Calculated properties

When CsCr5Te3Se5 [Cm] is calculated with r²SCAN, the calculated density is 5.59 g/cm3, the cohesive energy is 3.49 eV/atom and the N(E_F) is 0.042 per eV per atom.

When ZnCaSi [P63/mmc, #194] (NSP calculation) is calculated with r²SCAN, the theoretical band gap is 0.00 eV.

We ran r2SCAN+U on NaFeO2 [C2/c] and found that its net spin moment is 0.00 μB per atom. In the lab, NaFeO2 (R-3m) shows a saturation moment per atom of 1.25 μB (in a saturating field, pulsed-field magnetization to 25 T).

When Al3Zr5C [P63/mcm, #193] is calculated with r²SCAN, the net spin moment is 0.00 μB per atom.

We ran r²SCAN on ZnLi2O2 [Fdd2, #43] and found that its theoretical band gap is 3.08 eV.

When Rh3Sb [Pm-3m, #221] is calculated with r²SCAN, the heat of formation is -0.27 eV/atom.

When Ru2TaZr [Fm-3m, #225] (NSP calculation) is calculated with GGA-PBE, the atomic volume is 16.6 Å^3/atom.

When Cd2EuP2 [P-3m1, #164] is calculated with r²SCAN, the atomic volume is 23.1 Å^3/atom.